Simulation summary

compound, space group, system, theory, remark, result, experimental value
Si2CN4, "Aea2, No. 41", -, DD-r²SCANH, -, calculated widest DOS gap near the Fermi level EF 7.233 eV; calculated gap between the highest occupied and lowest unoccupied levels 7.233 eV, -
bismuth dioxide, "Pnna, No. 52", "N substitutional on O (2-fold site), substituted fraction x = 1/32", HSE06 hybrid DFT, -, calculated widest DOS gap near the Fermi level EF 1.978 eV; calculated gap between the highest occupied and lowest unoccupied levels 1.978 eV; net spin magnetisation per cell 1 Bohr magnetons; maximum local spin moment 0.866 Bohr magnetons, undoped BiO2 (C2/c): band gap = 2.0 eV (powder)
Zn3S2Se, Pm, -, vdW-DF3-opt2, -, calculated widest DOS gap near the Fermi level EF 1.496 eV; calculated gap between the highest occupied and lowest unoccupied levels 1.496 eV, -
silver iodide, "P6_3mc, No. 186", "neutral Ag vacancy (site 2 of 2), cell size N_atoms = 32", r²SCAN+D3(BJ), -, calculated widest DOS gap near the Fermi level EF 2.015 eV; calculated gap between the highest occupied and lowest unoccupied levels 0.000 eV, "undoped AgI (wurtzite, P63mc): band gap = 2.8 eV (300 K)"
BaAg2F8, "I422, No. 97", "Au substitutional on Ag, substituted fraction x = 1/6", MN12-SX, -, calculated widest DOS gap near the Fermi level EF 4.183 eV; calculated gap between the highest occupied and lowest unoccupied levels 4.183 eV, -
ZrSSe, "P3m1, No. 156", "neutral antisite S on the Se sublattice (site 1 of 4), cell size N_atoms = 36", HSE06+D3(BJ), -, calculated widest DOS gap near the Fermi level EF 0.952 eV; calculated gap between the highest occupied and lowest unoccupied levels 0.952 eV, "ZrSSe (P-3m1): band gap = 1.46 eV (single crystal, n-type, approximate)"
beta-gallium nitride, -, "Cr substitutional on Ga, with 6.25% chromium", DD-RSH-CAM, "doubtful: the cells may be in different spin or electronic states, so their differences needn't come from the stated change", calculated widest DOS gap near the Fermi level EF 1.728 eV; calculated gap between the highest occupied and lowest unoccupied levels 1.728 eV, "undoped GaN (zincblende, F-43m): band gap = 3.24 eV (300 K, direct)"
aluminum oxide, "Cm, No. 8", "neutral Al vacancy, cell size N_atoms = 30", DD-RSH-CAM, doubtful, calculated widest DOS gap near the Fermi level EF 3.526 eV, "undoped Al2O3 (α, R-3c): band gap = 8.8 eV (300 K)"
pyrochlore indium disilicate, -, "Re substitutional on In, substituted fraction x = 1/8", B1WC, -, calculated widest DOS gap near the Fermi level EF 2.167 eV; calculated gap between the highest occupied and lowest unoccupied levels 1.281 eV; net spin magnetisation per cell 0.000 Bohr magnetons; maximum local spin moment 0.000 Bohr magnetons, -
Cs2MgCdP2, P-4m2, -, HSE06 hybrid DFT, -, calculated widest DOS gap near the Fermi level EF 1.553 eV; calculated gap between the highest occupied and lowest unoccupied levels 1.553 eV, -
CaLa2RuO6, P21/c, "Ag substituting for Ca, 1 in 4", HSE06 hybrid DFT, doubtful, calculated widest DOS gap near the Fermi level EF 0.742 eV, -
ordered In0.125Ga0.875Se0.625S0.375, "P3m1, No. 156", -, DFT-LDA, -, calculated widest DOS gap near the Fermi level EF 0.752 eV; calculated gap between the highest occupied and lowest unoccupied levels 0.752 eV, -
barium cobalt tantalate, "P-3m1, No. 164", "W substitutional on Ta, substituted fraction x = 1/4", r2SCAN meta-GGA, -, calculated widest DOS gap near the Fermi level EF 0.499 eV; calculated gap between the highest occupied and lowest unoccupied levels 0.000 eV, -
KB3S5, "P1, No. 1", -, HSE06 hybrid DFT, -, calculated widest DOS gap near the Fermi level EF 3.633 eV; calculated gap between the highest occupied and lowest unoccupied levels 3.633 eV, -
Zn3V2O8, Cmce, "Cd substituting for Zn (site 1 of 2), 1 in 6", HSE06 hybrid DFT, -, calculated widest DOS gap near the Fermi level EF 4.505 eV; calculated gap between the highest occupied and lowest unoccupied levels 4.505 eV, "undoped Zn3V2O8 (Cmce): band gap = 2.96 eV (powder, UV-vis absorption edge with integrating sphere)"
In4Ga3P3Sb4, "P1, No. 1", "Mg substitutional on In (site 2 of 4), substituted fraction x = 1/8", HSE06 hybrid DFT, -, calculated widest DOS gap near the Fermi level EF 0.406 eV; calculated gap between the highest occupied and lowest unoccupied levels 0.000 eV, -